Simulation summary

Formula & Symmetry & experiment & Functional & Remark & Result \\
\hline
CsSbO2 & C2/c & - & DD-r2SCANH with spin-orbit coupling & - & energy by which the lowest direct gap exceeds the band gap with the DD-r2SCANH functional 0.02 eV \\
F4 Li1 Y1 & I41/a & - & r2SCAN meta-GGA & - & total magnetic moment per atom 0.00 μ_B/atom \\
Pa1 Ru1 Si2 & Cmcm & - & r2SCAN meta-GGA & - & ρ 9.33 g/cc; energy relative to the most stable decomposition products 17 meV atom⁻¹; cohesion energy 6.28 eV per atom; DOS at E_F 0.69 per eV per atom \\
Ca1 Ga1 Ni2 & Fm-3m & - & r2SCAN meta-GGA & - & highest magnetic moment on any atom 0.46 μB; magnetization 0.16 T; magnitude of the spin polarisation P at the Fermi energy 34 %; energy advantage of parallel spin alignment over the best alternative arrangement 3 meV per magnetic atom \\
chalcopyrite MgGeAs2 & - & - & r2SCAN meta-GGA & - & ρ 4.15 g/cc; energy relative to the most stable decomposition products 8 meV atom⁻¹; cohesion energy 3.19 eV per atom \\
Na2MoO4 & Pnma & Na2MoO4 (Fd-3m): formation enthalpy = -1468 kJ/mol (298.15 K, solution calorimetry) & DFT (PBEsol) & - & heat of formation -2.06 eV per atom \\
Li2 S3 Sn1 & C2/c & band gap = 2.38 eV (monoclinic), density = 3.507 g/cm³ (monoclinic, X-ray density) & HSE06+D3 & - & calculated smallest valence-to-conduction band separation at the same k-point 2.34 eV; ρ 3.75 g/cc; energy relative to the most stable decomposition products -35 meV atom⁻¹ \\
ilmenite-type MgSnO3 & R-3 & - & r2SCAN meta-GGA & - & total magnetic moment per atom 0.00 μ_B/atom \\
2H-Al3GaN4 drift region with a thickness of 10 µm and a doping level of 8 × 10¹⁵ cm⁻³ & - & - & DFT (PBEsol) & - & formation enthalpy from the binaries 4.5 meV atom⁻¹ \\
EuCuTeF & P4/nmm & - & r2SCAN meta-GGA & the magnetic order is undecided & highest magnetic moment on any atom 6.76 μB; magnetization 1.01 T; energy advantage of parallel spin alignment over the best alternative arrangement 0.0 meV per magnetic atom \\
Ba5 O11 W2 & C2/m & - & HSE06 hybrid DFT & - & calculated bandgap energy 4.24 eV \\
C1 Ca1 F4 Lu2 & R-3m & - & r2SCAN meta-GGA & - & total magnetic moment per atom 0.00 μ_B/atom \\
CaNi4Al2 & P42/mnm & - & DFT (PBE) & - & volume per atom 14.5 Å^3/atom \\
Lu1 Pt1 Y2 & P21/c & - & r2SCAN meta-GGA & - & heat of formation -0.76 eV per atom \\
Bi1 Na1 O3 & R3c & - & r2SCAN meta-GGA & - & total magnetic moment per atom 0.00 μ_B/atom \\
Si: silicon with 1 As and 3 Si added, in charge state +2, structure 98cc52 & - & - & PBEsol & - & E − E_initial 0.35 eV \\